First-principles data

Task: estimate the PBE+D3 result for CsYTe3O8 [R-3].
Answer: a-axis length 7.361 Å and length of lattice vector c 29.013 Å
As measured, it has a = 7.377, c = 28.933 Å (298 K, diffraction).

Q: What does PBE0 give for cubic CeP12Ru4 [Im-3]?
A: The a-axis length is 8.018 Å.
Experimentally, it has a = 8.042 Å (polycrystal, X-ray diffraction).

Task: estimate the r2SCAN+D3 result for D024 Pd3Ti [P63/mmc].
Answer: a-axis length 5.474 Å and length of lattice vector c 8.940 Å
In the lab, Pd3Ti (P63/mmc) shows a = 5.489, c = 8.964 Å.

Q: What does r2SCAN+D4 give for monoclinic EuK2Se5Si [P21/c]?
A: The a-axis length is 11.646 Å, the b-axis lattice constant is 9.817 Å, the length of lattice vector c is 8.859 Å and the lattice angle β is 91.29 °.

Q: What does RPBE give for B20 OsSi?
A: The a-axis length is 4.809 Å.
Experiment gives it a = 4.729 Å.

Task: estimate the HSE06 result for EuCdGeS4 [Ama2].
Answer: a-axis length 10.396 Å, b-axis lattice constant 10.285 Å and length of lattice vector c 6.464 Å

Q: What does LAK give for half-Heusler MnPtSn [F-43m]?
A: The a-axis length is 6.316 Å.
In experiments on it, a = 6.263 Å (diffraction).

Task: estimate the r2SCAN+D4 result for chalcopyrite CdP2Sn [I-42d].
Answer: a-axis length 5.912 Å and length of lattice vector c 11.554 Å
Experiment gives it a = 5.9, c = 11.518 Å (chalcopyrite, 298 K).